Simulation summary

Task: estimate the LDA result for ordered Cd0.75Zn0.25S0.25Se0.75 (space group Pm).
Answer: calculated largest Eg near the Fermi energy 0.401 eV and calculated E_LUMO − E_HOMO 0.401 eV

Task: estimate the PBEsol+D3 result for a neutral vacancy on the Ba sublattice (V_Ba) (site 2 of 2) in barium indium oxide (space group C2/c) (36-atom cell) (remark: doubtful).
Answer: calculated largest Eg near the Fermi energy 0.617 eV
When Ba2In2O5 (Ima2) is measured, the optical gap is 2.94 eV (at an unstated temperature, by diffuse reflectance spectroscopy, on a polycrystal).

Task: estimate the HSE06 result for chalcopyrite zinc silicon diarsenide.
Answer: calculated largest Eg near the Fermi energy 1.789 eV and calculated E_LUMO − E_HOMO 1.789 eV
Experimentally, it has a band gap of 1.74 eV (chalcopyrite, 300 K).

Q: What does HSE06 give for Hg substituting for In (site 3 of 7) in In7P4As3 (space group Cm) (7.14% Hg)?
A: The calculated largest Eg near the Fermi energy is 0.748 eV and the calculated E_LUMO − E_HOMO is 0.000 eV.

Task: estimate the HSE06 result for a Mg dopant on a Sc site (Mg_Sc) in LaLuSc2O6 (space group Imm2) (1 in 6) (remark: doubtful: the run may have ended in a false, metastable or unconverged electronic or spin state).
Answer: calculated largest Eg near the Fermi energy 4.799 eV and calculated E_LUMO − E_HOMO 0.000 eV

Q: What does DD-RSH-CAM give for ScAgSe2 (space group R3m)?
A: The calculated largest Eg near the Fermi energy is 2.059 eV and the calculated E_LUMO − E_HOMO is 2.059 eV.

Q: What does DD-RSH-CAM give for a Pb dopant on an Al site (Pb_Al) (site 1 of 2) in montebrasite (LiHAlPO5) (1 in 4)?
A: The calculated largest Eg near the Fermi energy is 3.891 eV, the calculated E_LUMO − E_HOMO is 3.210 eV, the net magnetic moment of the simulation cell (spin only) is 1 μ_B and the maximum site-projected spin moment is 0.281 μ_B.

Task: estimate the HSE06 result for a neutral vacancy on the I sublattice (V_I) in Cs2ZrBr5I (space group I4mm) (36-atom cell).
Answer: calculated largest Eg near the Fermi energy 3.124 eV, net magnetic moment of the simulation cell (spin only) 1 μ_B and maximum site-projected spin moment 0.645 μ_B